Calculated properties

1. PbHf2SiO8 (space group I-4m2): revPBE theoretical band gap 2.22 eV
2. TiSnO4 (space group I41/amd): BLYP cell volume per atom 13.1 Å3/atom
3. ThSbSe (space group P4/nmm): r2SCAN+SOC near-Fermi-level density of states (DOS, window half-width ≈ 0.2 eV) 0.429 states/eV per atom
4. WVSi4 (space group C2/m): PBE cell parameter a 8.459 Å, unit-cell edge length b 3.195 Å, unit-cell parameter c 6.357 Å, volumetric mass density 7.240 g/cm³, mean distance to the closest neighbouring atom 2.577 Å, conventional-cell β 112.0 °
5. Zr2GeSiO8 (space group I-4), +1.5% biaxial strain in the (110) plane: PET-OMat-S (machine-learned potential) E_strained − E_unstrained 5.025 meV/atom, mean in-plane stress σ_∥ (positive = tensile) 5.026 GPa
6. Mo2WTaN4 (space group P3m1): PET-MAD-S 1.6 (machine-learned potential) elastic tensor component C44 38.21 GPa
7. RuTiSr2O6 (space group P4/mmm), -2.25% biaxial strain in the (001) plane: PBEsol (remark: doubtful) total magnetic moment per atom 0.06 Bohr magnetons per atom
8. VHfO4 (space group P21/c), +1.6% uniaxial strain along [010], other dimensions held: PBEsol mean distance to the closest neighbouring atom 1.944 Å, min. O–1NN distance 1.909 Å, maximum first-shell O–neighbour separation r_max 2.100 Å
9. TaNb2TiC4 (space group P2/m): r²SCAN cell volume per atom 11.0 Å3/atom
10. Fe3Co3LiGe4 (space group R3m), +1% biaxial strain in the (11-20) plane: PET-OMat-S (machine-learned potential) E_strained − E_unstrained 2.114 meV/atom, mean in-plane stress σ_∥ (positive = tensile) 2.625 GPa
11. SnCdS2 (space group P4mm): PBE (remark: doubtful) near-Fermi-level density of states (DOS, window half-width ≈ 0.2 eV) 0.115 states/eV per atom
12. 4H-SiC (space group P63mc), +3% uniaxial strain along [0001]: HSE06 theoretical minimum vertical band gap 4.302 eV [measured: unstrained SiC (cubic, F-43m): smallest direct gap 6.0 eV (300 K)]
13. Au2SrAs2 (space group P4/nmm): PBE volumetric mass density 9.190 g/cm³, mean distance to the closest neighbouring atom 2.796 Å, cell parameter a 4.609 Å, unit-cell parameter c 10.74 Å, mean distance between the Au site and its first-shell neighbors 2.686 Å
14. Ti3SeS2 (space group P-6m2), +1% uniaxial strain along [0001]: GFN1-xTB (tight binding) near-Fermi-level density of states (DOS, window half-width ≈ 0.2 eV) 2.469 states/eV per atom, E_strained − E_unstrained -0.165 meV/atom, uniaxial tensile stress (negative in compression) 1.126 GPa
15. TiTaC (space group P-3m1): MACE-MPA-0 (machine-learned potential) softest optical mode frequency at q = 0 (negative if unstable) 52.97 cm^-1
16. TiZrN2 (space group C2/m), -4.5% uniaxial strain along [001]: MS2 near-Fermi-level density of states (DOS, window half-width ≈ 0.4 eV) 0.372 states/eV per atom
17. InBNP (space group P3m1): PBE enthalpy of formation -0.14 eV per atom
18. FeNiP (space group Pm): PBE maximum site-projected spin moment 2.003 μB
19. YCaSbS (space group P4/mmm): SevenNet-0 (machine-learned potential) enthalpy of formation -1.51 eV per atom
20. TlVCSn (space group P3m1): PBE volumetric mass density 7.707 g/cm³, mean distance to the closest neighbouring atom 2.178 Å, cell parameter a 3.459 Å, unit-cell parameter c 8.028 Å, average nearest-neighbor distance at the 3-coordinate Tl site 2.347 Å
21. Co3PdGeSi3 (space group R3), +2% biaxial strain in the (0001) plane, other dimensions held: PBE mean distance to the closest neighbouring atom 2.359 Å, min. Pd–1NN distance 2.480 Å, maximum first-shell Pd–neighbour separation r_max 2.903 Å
22. InGaAl2O6 (space group Cm), +2.25% shear strain between [001] and [010]: PBEsol mean distance to the closest neighbouring atom 1.860 Å, min. Al–1NN distance 1.783 Å, maximum first-shell Al–neighbour separation r_max 2.127 Å
23. Pd4SiGe (space group P-6m2): r²SCAN cell volume per atom 14.5 Å3/atom
24. AlCo2Ti (space group P4/mmm), +3% biaxial strain in the (110) plane: r²SCAN total magnetic moment per atom 0.25 Bohr magnetons per atom [measured: unstrained AlCo2Ti (Fm-3m): net moment 0.185 μB/atom]